* zinc-blende cadmium telluride, (001) biaxial strain, ε$_{∥}$ = -3%, ε$_{⊥}$ = 0: SevenNet-0 (machine-learned potential) (remark: without LO-TO splitting) highest optical phonon frequency at Γ 146 cm-1 [expt.: unstrained CdTe (F-43m): highest zone-centre phonon 141 cm⁻¹ (Raman scattering)]
* hexagonal molybdenum phosphide, (0001)-plane biaxial strain: +1.2%: PET-MAD-S 1.6 (machine-learned potential) E(ε) − E(0) 4.409 meV/atom, average in-plane stress (σ$_{xx}$ + σ$_{yy}$)/2 (tensile > 0) 4.071 GPa
* dhcp aluminum (#194), (0001)-plane biaxial strain: +3%: PBEsol (remark: without LO-TO splitting) highest optical phonon frequency at Γ 343 cm-1
* Mo$_{3}$SnS$_{8}$ (#25), (010)-plane biaxial strain: +1.2%: GFN1-xTB (tight binding) (remark: doubtful: it relaxed to a cell whose proportions differ from the given one's by over 8%) D(E) averaged from about 0.4 eV below to about 0.4 eV above E$_{F}$ 0.190 states/eV per atom, E(ε) − E(0) 2.822 meV/atom, average in-plane stress (σ$_{xx}$ + σ$_{yy}$)/2 (tensile > 0) 2.039 GPa